Simulation summary

At the HSE06 level, SrLa₂Sc₂O₇ (space group I4/mmm, no. 139) shows a calculated Eg of 4.95 eV.
At the r2SCAN, of the electrons alone, at long wavelengths level, Nb₉O₂₁(PO₄) (space group C2, no. 5) shows a refractive index of 2.222 and a birefringence of 0.004.
At the r2SCAN level, As₂Te₃ (space group P2₁/c, no. 14) shows a mass per unit volume of 5.35 g cm⁻³, an energy above the convex hull of competing phases of 12 meV/atom and an atomization energy per atom of 2.50 eV atom⁻¹. In the lab, As2Te3 (P21/c) shows a density of 6.1 g/cm³. In the lab, As2Te3 (C2/m) shows a cohesive energy of 2.64 eV per atom (heats of formation).
At the r2SCAN level, NdTiO₂N (space group P2₁2₁2₁, no. 19) shows an optical permittivity ε_opt of 7.13, a lowest optical phonon frequency of 91 cm^-1, a frequency of the highest optical mode at the Γ point (LO–TO splitting included) of 899 cm^-1, a refractive index for light polarised along the slowest principal axis of 2.83 and a max. principal BEC of Ti of 6.86 e.
According to r2SCAN, MoTeO₆ (space group Pc, no. 7) has a mass per unit volume of 5.49 g cm⁻³, an energy above the convex hull of competing phases of 14 meV/atom and an atomization energy per atom of 4.60 eV atom⁻¹.
At the r2SCAN level, MoI₂F₆ (space group Fmmm, no. 69) shows a width of the transparency window above the lowest plasmon of 2.07 eV, a spectral bandwidth of optical hyperbolicity of 1.97 eV, a CIELAB chroma of 12, a color coordinate L* of 64, a red–green coordinate a* of -4 and a b* of 11.
According to PBEsol+DMFT at 600 K with a fixed double counting, gamma′-Fe4N (space group Pm-3m) (double counting: fixed, kelvin: 600) has a share of the density of states projected onto magnetic ions at the poorer gap edge in dynamical mean-field theory (0 if there is no gap or a wide band sets it) of 0.0 %.
At the r2SCAN level, ThMgNi₄ (space group F4̄3m, no. 216) shows a mass per unit volume of 9.33 g cm⁻³, an energy above the convex hull of competing phases of -27 meV/atom, an atomization energy per atom of 4.73 eV atom⁻¹ and a total DOS at the Fermi energy of 0.36 per eV per atom.
At the r2SCAN+rVV10 level, GeIr₂Se₂S (space group Pc, no. 7) shows a mass per unit volume of 10.11 g cm⁻³, an energy above the convex hull of competing phases of 37 meV/atom and an atomization energy per atom of 5.10 eV atom⁻¹.
At the isotropic Eliashberg theory in PBEsol level, Pa₃Te (space group Pm3̄m, no. 221) shows an isotropic Migdal–Eliashberg critical temperature of 0.0 K.
According to HSE06, SrNb2O6 (space group P-31m) has a calculated Eg of 5.29 eV. In experiments on SrNb2O6 (P21/c), the band gap is 4.18 eV (powder, UV-vis diffuse reflectance absorption edge).
At the r2SCAN level, LiYRh₃Ir (space group R3m, no. 160) (remark: the magnetic order is undecided) shows a largest atom-resolved magnetic moment of 0.27 μ_B, a magnetization of 0.07 T, an absolute spin polarisation at the Fermi level of 7 % and a lowest energy among non-FM spin configurations, referenced to FM of 3 meV per magnetic atom.